Computed values

tetragonal barium tungstate; r2SCAN+rVV10; V/N: 16.5 A^3/atom
CF$_2$Mn$_2$O$_3$ (No. 5); r2SCAN meta-GGA; mass density: 3.24 g/cc; E$_{hull}$ (compound itself excluded from the hull): 96 meV per atom; crystal binding energy relative to isolated atoms: 5.12 eV per atom
laffittite (AgAsHgS$_3$); HSE06 hybrid DFT; calculated energy band gap: 2.02 eV [measured: optical gap 1.9 eV (at an unstated temperature)]
BaSrNbMoO6 (P4/nmm); r2SCAN meta-GGA; net magnetic moment μ: 0.00 μB per atom
HoAu4 (I4/m); DFT (PBE); K$_0$: 117 GPa
intermetallic LuNi$_4$Pb (No. 216); r2SCAN meta-GGA; mass density: 11.95 g/cc; E$_{hull}$ (compound itself excluded from the hull): 51 meV per atom; crystal binding energy relative to isolated atoms: 4.53 eV per atom; density of states at the Fermi level: 0.72 per eV per atom
potassium lithium yttrium hydride (K$_2$LiYH$_5$) (No. 129); DFT (PBE); net magnetic moment μ: 0.00 μB per atom
Th2BaSe5 (Pmc21); r2SCAN+rVV10; ΔH$_f$: -2.12 eV per atom
L21 AlCo$_2$Ta; DFT (PBE); net magnetic moment μ: 0.50 μB per atom [measured: saturation moment per atom 0.375 μB (L2_1)]
barium ruthenium oxide (BaRu$_2$O$_6$) (No. 162); DFT (PBE); V/N: 15.2 A^3/atom
BiSeI (Pnma); vdW-DF3-opt2; mass density: 7.06 g/cc; E$_{hull}$ (compound itself excluded from the hull): -13 meV per atom [measured: density 7.16 g/cm³ (298 K, X-ray)]
hafnium phosphide (Hf$_3$P) (No. 82); r2SCAN meta-GGA; V/N: 19.0 A^3/atom